compound	symmetry	case	measured	method	volume [Å³/atom]
Ca₄SeTe₃	No. 65	-	-	HSE06 hybrid DFT	30.9
AlN (aluminum nitride)	No. 136	-1.5% uniaxial strain along [110]	unstrained AlN (P63mc): volume = 10.43 Å³/atom (diffraction)	GGA-PBEsol	10.8